Calculated properties

[DFT-r2SCAN] LiF (space group Fm-3m): lattice parameter a = 3.979 Å, mass per unit volume = 2.735 g cm⁻³, average nearest-neighbor distance = 1.989 Å, shortest interatomic distance involving Li = 1.989 Å; vs expt.: a = 4.018 Å, density 2.6 g/cm³ (single crystal, 293 K)
[DFT-PBE] NaYbSe2 (space group No. 166), -3% uniaxial deformation along [1-100]: lattice parameter a = 3.995 Å, cell length c = 21.16 Å, mass per unit volume = 5.922 g cm⁻³, average nearest-neighbor distance = 2.854 Å, minimum first-shell distance around Yb = 2.805 Å, longest Yb–X distance (X = first-shell neighbor) = 2.835 Å; vs expt.: unstrained NaYbSe2 (R-3m): a = 4.057, c = 20.772 Å (298 K, diffraction)
[DFT-PBE] Li4MnSb2 (space group No. 140): lattice parameter a = 10.81 Å, cell length c = 4.774 Å
[DFT-PBE] TiNbCSi (space group R3m): lattice parameter a = 3.083 Å, cell length c = 19.95 Å, mass per unit volume = 5.489 g cm⁻³, average nearest-neighbor distance = 2.290 Å
[DFT-PBE] InGa2AlP4 (space group No. 8), +2% equibiaxial strain in (010): lattice parameter a = 13.43 Å, lattice constant b = 3.925 Å, cell length c = 7.028 Å, mass per unit volume = 3.688 g cm⁻³, average nearest-neighbor distance = 2.425 Å, minimum first-shell distance around P = 2.392 Å
[DFT-PBEsol] CsTiICl2 (space group No. 123): lattice parameter a = 5.070 Å, cell length c = 5.686 Å, mass per unit volume = 4.300 g cm⁻³, average nearest-neighbor distance = 2.807 Å, minimum first-shell distance around Ti = 2.535 Å, longest Ti–X distance (X = first-shell neighbor) = 2.843 Å
[rev-vdW-DF2] Cd2Ga2O5 (space group No. 164), at a pressure of 6 GPa: lattice parameter a = 3.086 Å, cell length c = 12.22 Å, mass per unit volume = 7.321 g cm⁻³, average nearest-neighbor distance = 2.112 Å, minimum first-shell distance around Ga = 1.911 Å, longest Ga–X distance (X = first-shell neighbor) = 1.911 Å
[DFT-PBEsol] Ag3Cu3Sn2 (space group No. 160): lattice parameter a = 4.518 Å, cell length c = 22.09 Å, mass per unit volume = 9.591 g cm⁻³, average nearest-neighbor distance = 2.699 Å
[DFT-PBE] Mn3Pd4NiGe2 (space group R-3m): lattice parameter a = 4.333 Å, cell length c = 53.76 Å
[DFT-r2SCAN] Sn5Ge11 (space group No. 156), at a pressure of 2 GPa: lattice parameter a = 4.168 Å, cell length c = 27.37 Å, mass per unit volume = 5.617 g cm⁻³, average nearest-neighbor distance = 2.502 Å, minimum first-shell distance around Sn = 2.581 Å, longest Sn–X distance (X = first-shell neighbor) = 2.808 Å
[DFT-PBEsol] Bi2FeAlO6 (space group No. 12): lattice parameter a = 5.473 Å, lattice constant b = 5.307 Å, cell length c = 7.598 Å, mass per unit volume = 8.981 g cm⁻³, average nearest-neighbor distance = 1.967 Å, β angle of the conventional unit cell = 90.34 degrees
[DFT (LDA)] Zr6TiN7 (space group No. 166), +1% equibiaxial strain in (0001): lattice parameter a = 3.205 Å, cell length c = 53.81 Å, mass per unit volume = 7.212 g cm⁻³, average nearest-neighbor distance = 2.244 Å, minimum first-shell distance around N = 2.176 Å, longest N–X distance (X = first-shell neighbor) = 2.271 Å
[DFT-PBEsol] FeZn13 (space group No. 12), +0.8% equibiaxial strain in (001): lattice parameter a = 10.66 Å, lattice constant b = 7.490 Å, cell length c = 4.953 Å, mass per unit volume = 7.750 g cm⁻³, average nearest-neighbor distance = 2.521 Å, minimum first-shell distance around Zn = 2.477 Å; vs expt.: FeZn13 (C2/m): a = 13.408, b = 7.605, c = 5.074 Å (X-ray diffraction, on the paper's own axes); unstrained FeZn13 (monoclinic, C2/m): density 7.18 g/cm³
[DFT-PBEsol] CoPd (space group No. 123): lattice parameter a = 2.629 Å, cell length c = 3.688 Å, mass per unit volume = 10.77 g cm⁻³, average nearest-neighbor distance = 2.618 Å, minimum first-shell distance around Pd = 2.618 Å, longest Pd–X distance (X = first-shell neighbor) = 2.629 Å
[DFT-PBE] W3CoB3 (space group No. 63): lattice parameter a = 3.186 Å, lattice constant b = 8.461 Å, cell length c = 10.79 Å; vs expt.: a = 3.173, b = 8.422, c = 10.728 Å (on the paper's own axes)
[DFT-PBE] Pt2Si (space group No. 194), at a pressure of 3 GPa: lattice parameter a = 4.093 Å, mass per unit volume = 15.50 g cm⁻³, average nearest-neighbor distance = 2.516 Å; vs expt.: Pt2Si (I4/mmm) at ambient pressure: density 16.268 g/cm³ (X-ray)
[DFT-PBE] Lu2MoN2O2 (space group No. 187), at a pressure of 2.5 GPa: lattice parameter a = 3.324 Å, cell length c = 9.596 Å, mass per unit volume = 9.150 g cm⁻³, average nearest-neighbor distance = 2.147 Å
[DFT-PBEsol] PbZrO3 (space group Amm2), +1.5% biaxial strain in the (100) plane: lattice parameter a = 4.071 Å, lattice constant b = 5.949 Å, cell length c = 6.087 Å, mass per unit volume = 7.804 g cm⁻³, average nearest-neighbor distance = 2.092 Å, minimum first-shell distance around Pb = 2.336 Å; vs expt.: PbZrO3 (Amm2): a = 4.134, b = 5.89, c = 5.897 Å (diffraction, on the paper's own axes); unstrained PbZrO3 (Pbam): density 8.3 g/cm³
[DFT-PBEsol] YGaO3 (space group No. 155), R32-ordered, unlike-pair fraction 71%: lattice parameter a = 5.396 Å, cell length c = 14.25 Å, mass per unit volume = 5.731 g cm⁻³, average nearest-neighbor distance = 2.062 Å
[PBE+U] Li4VF8 (space group No. 3): lattice parameter a = 5.102 Å, lattice constant b = 6.183 Å, cell length c = 5.201 Å, β angle of the conventional unit cell = 109.4 degrees
[DFT-PBEsol] calcio-olivine (Ca2SiO4), -2% equibiaxial strain in (100): lattice parameter a = 11.44 Å, lattice constant b = 6.593 Å, cell length c = 4.970 Å, mass per unit volume = 3.052 g cm⁻³, average nearest-neighbor distance = 1.830 Å, minimum first-shell distance around Si = 1.628 Å; vs expt.: Ca2SiO4 (Pnma): a = 11.211, b = 6.753, c = 5.074 Å (diffraction, on the paper's own axes); unstrained Ca2SiO4 (γ (olivine structure), Pnma): density 2.97 g/cm³ (293 K)
[DFT-PBEsol] Sc4InN5 (space group C2/m), +0.8% uniaxial strain along [001]: lattice parameter a = 10.56 Å, lattice constant b = 3.193 Å, cell length c = 7.863 Å, mass per unit volume = 5.253 g cm⁻³, average nearest-neighbor distance = 2.215 Å, minimum first-shell distance around In = 2.317 Å
[DFT-PBE] Pt2GeSi (space group P21/m), +0.5% biaxial strain in the (010) plane: lattice parameter a = 5.762 Å, lattice constant b = 3.655 Å, cell length c = 6.164 Å, mass per unit volume = 12.56 g cm⁻³, average nearest-neighbor distance = 2.462 Å, minimum first-shell distance around Pt = 2.421 Å
[DFT-PBEsol] Rb2Zn3GeAs4 (space group No. 21): lattice parameter a = 5.756 Å, lattice constant b = 14.56 Å, cell length c = 5.748 Å, mass per unit volume = 5.099 g cm⁻³, average nearest-neighbor distance = 2.728 Å